[DFT-PBE] ZnAuLa2 (space group P4/mmm), biaxial ε_∥ = +0.8%, (001) plane (remark: doubtful): energy relative to the unstrained cell = 0.803 meV/atom
[DFT-PBE] TiSiO4 (space group C2): shortest distance from Ti to its first shell of neighbours = 1.812 Å, longest distance from Ti to its first shell of neighbours = 1.817 Å
[PET-OMat-S (machine-learned potential)] Al3VO6 (space group R3), ε_biax = -3% in the (0001) plane, all other strains zero: energy relative to the unstrained cell = 31.15 meV/atom, mean in-plane stress, positive in tension = -19.27 GPa
[MACE-MPA-0+D3(BJ) (machine-learned potential)] Ba2SeS (space group P4/mmm), ε_biax = +3.6% in the (001) plane, all other strains zero: energy relative to the unstrained cell = 28.45 meV/atom, mean in-plane stress, positive in tension = 3.338 GPa
[DFT-PBEsol] Al2PtLi (space group Fm-3m): density = 7.728 g/cm³, mean distance to the nearest neighbour = 2.614 Å, lattice constant a = 6.037 Å, mean distance from the Pt site to its 8 nearest neighbours = 2.614 Å [expt.: a = 5.991 Å (diffraction)]
[GW (G₀W₀@PBE)] AlPS4 (space group P-42c), biaxial ε_∥ = +3%, (001) plane: calculated band gap = 4.03 eV
[DFT-PBE] K2Rb2Se3S3 (space group Cm): lattice constant a = 10.98 Å, lattice constant b = 7.532 Å, lattice constant c = 7.805 Å, density = 2.995 g/cm³, mean distance to the nearest neighbour = 2.688 Å, β of the conventional cell = 90.58 °
[PBE+D3(BJ)] Ga3InSe3S (space group P3m1), biaxial ε_∥ = -1.6%, (0001) plane: calculated smallest direct gap = 1.053 eV